According to r2SCAN, hexagonal LaF3 in P6_3/mmc, no. 194 has an average volume per atom of 14 Å^3/atom. Experiment gives it a volume of 13.70 Å³/atom (diffraction).